Within BEEF-vdW, Ni10Ag2ZnSb3 (space group #99) (mid pair) is found to have a N(E) within ~0.4 eV of EF of 0.643 states/eV per atom. Ca2Cu4SiGe(10-10) (space group #164) (10.6-Å-thick slab) was studied in optB88-vdW (remark: doubtful: it includes the strain energy of another functional's geometry), where its γ_surf equals 1.3 J/m^2. Within rVV10, a neutral In interstitial in Ag6InSb (space group #123) (supercell size: 32 atoms) is found to have a N(E) within ~0.4 eV of EF of 0.283 states/eV per atom. Within DFT-HSE06, Sc6Sn2N (space group #225) (remark: doubtful: it includes the strain energy of another functional's geometry) is found to have an E_form of -0.9 eV per atom. B8P2As2Bi3Sb (space group #6) was studied in mBEEF (remark: doubtful: it includes the strain energy of another functional's geometry), where its ΔE_mix vs. R3m B4PAsSb2 and R3m B4PAsBi2 equals 0.936 meV atom⁻¹. The (110) surface of Rh2ZnGe (space group Fm-3m) (8.4 Å film) was studied in HSE12s, where its theoretical band gap equals 0.0 eV. Within r2SCAN+D3(BJ), Be2In4SiGeN8 (space group #38) is found to have a theoretical band gap of 1.5 eV. Within MS0, Tl replacing In in Ag2InBSe4 (space group #82) (sublattice concentration 1/4) (remark: doubtful: it includes the strain energy of another functional's geometry) is found to have a ΔE_sub of 0.9 eV. Within DFT-PBEsol, C replacing N (next to 4 Sc and 1 Y) in YSc2N3 (space group #63) (sublattice concentration 1/18) is found to have a ΔE_sub of 4.4 eV. Ti5Co4Cu(101) (space group #123) (11.5-Å-thick slab) was studied in DFT-PBEsol, where its electron work function equals 4.2 eV. AuSn4Sb3 (space group #31) was studied in DFT-PBEsol, where its N(E) within ~0.4 eV of EF equals 0.238 states/eV per atom, its Hill-averaged shear modulus GH equals 12.91 GPa, its E_Hill equals 35.17 GPa, its Poisson's ratio νH in the Hill approximation equals 0.362, its polycrystalline longitudinal elastic wave velocity vl equals 3.091 km s⁻¹ and its S-wave velocity of the polycrystalline material equals 1.437 km s⁻¹. Within DFT-HSE06, La4SnPbO10 (space group #10) is found to have a cell volume per atom of 14 Å3/atom. The neutral Cu interstitial in Sn5Ge7 (space group #156) (36-atom supercell, Sn-rich conditions) was studied in DFT (LDA) (remark: doubtful: it includes the strain energy of another functional's geometry), where its formation enthalpy equals 1.2 eV. Within r2SCAN+SOC, CrTaC2(110) (space group #123) (6.5-Å-thick slab) is found to have a theoretical band gap of 0.0 eV. Within PET-OMAD-S (machine-learned potential), Ag9Cu (space group #12) is found to have a bulk modulus B of 118 GPa. HfZr2In (space group #123) was studied in BEEF-vdW, where its cell volume per atom equals 22 Å3/atom. cinnabar-type HgTe was studied in DFT-HSE06, where its theoretical widest gap in the density of states around EF equals 1.291 eV and its theoretical HOMO-LUMO gap equals 1.291 eV. Experimentally, HgTe (phase not stated) has a band gap of 0.0 eV (zero-gap material). Within DFT-r2SCAN, NaAuO2(100) (space group #63) (5.4-Å-thick slab) is found to have an electron affinity of 3.9 eV. Ta3NbRu12 (space group #229) was studied in optB88-vdW, where its N(E) within ~0.4 eV of EF equals 1.101 states/eV per atom. Within DFT-HSE06, the (100) surface of ZrCoSi (space group Pnma) (12.8 Å film) is found to have a N(E) within ~0.2 eV of EF of 0.456 states/eV per atom. Within DFT-r2SCAN, MoIr3Al2(110) (space group #123) (12.2-Å-thick slab) is found to have a nearest-neighbor distance averaged over all atoms of 2.542 Å, a distance between the top and bottom atomic planes of the slab of 10.61 Å and a closest atom–atom distance of 2.429 Å. Within rev-vdW-DF2, a neutral Ru-on-Rh antisite (site 1 of 2) in RuRh3Al4 (space group Pmmm) (32-atom cell) is found to have a N(E) within ~0.4 eV of EF of 0.246 states/eV per atom. Within DD-RSH-CAM, tetragonal LaVO4 (space group I41/amd) is found to have a theoretical widest gap in the density of states around EF of 6.264 eV and a theoretical HOMO-LUMO gap of 6.264 eV. As measured, LaVO4 (monoclinic monazite, P21/c) has a band gap of 3.5 eV (powder). Within DFT-PBEsol, BaEu2NiO5(100) (space group #71) (7.5-Å-thick slab) is found to have a theoretical band gap of 0.0 eV. Within DFT-HSE06, Nb4Ir3Rh (space group Pmmm) is found to have a N(E) within ~0.4 eV of EF of 0.659 states/eV per atom. Within r2SCAN+rVV10, ScNiCu(100) (space group #63) (7.9-Å-thick slab) is found to have a N(E) within ~0.2 eV of EF of 0.649 states/eV per atom. Within PET-OMat-S (machine-learned potential), Rh4Ni (space group #139) is found to have a cell volume per atom of 13 Å3/atom. A slab cut parallel to the (0001) plane of Co2AlGe2 (thickness ≈ 9 Å, indices referred to the ordered cell, Si substituted for the outermost Ge) was studied in DFT-r2SCAN, where its N(E) within ~0.2 eV of EF equals 0.295 states/eV per atom. The neutral Cu interstitial in TaWSSe3 (space group #164) (supercell size: 36 atoms) was studied in DFT (LDA), where its N(E) within ~0.4 eV of EF equals 0.398 states/eV per atom. The (100) surface of TiV6Mn2 (space group C2/m) (13.2 Å film) was studied in DFT-PBEsol, where its electron work function equals 4.2 eV. Ba2LiAgCu2As4 (space group #115) was studied in HSE03, where its N(E) within ~0.4 eV of EF equals 0.308 states/eV per atom and its ΔE_mix vs. P4/nmm BaAgCuAs2 and P4/nmm BaLiCuAs2 equals -12.96 meV atom⁻¹. Mo replacing Ta in M'-YTaO4 (space group #13) (sublattice concentration 1/4) was studied in DFT-r2SCAN, where its ΔE_sub equals 3.9 eV.